Task: estimate the LDA result for Cs4SnGeCl12 (R-3m).
Answer: mean electron effective mass 0.60 m_e

Task: estimate the PET-MAD-S 1.6 (machine-learned potential) result for rock-salt zirconium carbide (Fm3̄m).
Answer: volume 13 Å³/atom
When ZrC (Fm-3m) is measured, the volume is 12.98 Å³/atom (298 K, diffraction).